At the r2SCAN+rVV10 level, RbRu2P2 (I4/mmm) shows a formation energy from the elements of -0.71 eV atom⁻¹. At the r2SCAN meta-GGA level, ordered Hg0.25Cd0.75 (R-3m) shows a volumetric mass density of 9.82 g/cc, an energy of cohesion of 0.89 eV atom⁻¹ and a total density of states (TDOS) at E_F of 0.33 per eV per atom. According to PBEsol with Hubbard-I f levels, Gd2InGe2 (P4/mbm) has a calculated electronic gap E_g in the Hubbard-I treatment, where it is closed or a 4f state defines it of 0.0 eV. At the r2SCAN+rVV10 level, Ti2Te3I (P-3m1) shows a volume per atom of 28.5 Å³/atom. At the r2SCAN meta-GGA level, Lu2Ni2Sn (P4/mbm) shows a net spin moment of 0.00 μ_B/atom. According to r2SCAN+rVV10, Cs2Hg3Te4 (P42/mbc) has a volume per atom of 39.7 Å³/atom. At the r2SCAN meta-GGA level, Ag3Sb (I41/amd) shows a formation energy from the elements of 0.06 eV atom⁻¹. In experiments on Ag3Sb (phase not stated), the formation enthalpy is -23 kJ/mol (298 K). According to r2SCAN meta-GGA, YPt2Ga3 (Cmmm) has a net spin moment of 0.00 μ_B/atom. According to r2SCAN meta-GGA, CrSbSe3 (Pnma) has a formation energy from the elements of -0.58 eV atom⁻¹. According to r2SCAN meta-GGA, zircon-type HfSiO4 has a formation energy from the elements of -3.47 eV atom⁻¹. In experiments on it, the formation enthalpy is -2050 kJ/mol (powder, 298 K, drop solution calorimetry). According to r2SCAN meta-GGA, KPd2O3 (R-3m) has a volumetric mass density of 5.00 g/cc, an energy relative to the most stable decomposition products of -63 meV per atom and an energy of cohesion of 3.84 eV atom⁻¹. At the BEEF-vdW level, ZnBe2N2 (I-4m2) shows a net spin moment of 0.00 μ_B/atom. At the r2SCAN meta-GGA level, Na2ZnSi (Cmcm) shows a volumetric mass density of 2.56 g/cc, an energy relative to the most stable decomposition products of -37 meV per atom, an energy of cohesion of 2.17 eV atom⁻¹ and a total density of states (TDOS) at E_F of 0.056 per eV per atom. At the r2SCAN meta-GGA level, NaBeAs (P-6m2) shows a formation energy from the elements of -0.51 eV atom⁻¹. According to r2SCAN meta-GGA, Na2Pd2O3 (P-1) has a net spin moment of 0.00 μ_B/atom. According to GGA-PBE, BaSrSnS4 (Ama2) has a volumetric mass density of 3.79 g/cc, an energy relative to the most stable decomposition products of 9 meV per atom and an energy of cohesion of 4.14 eV atom⁻¹.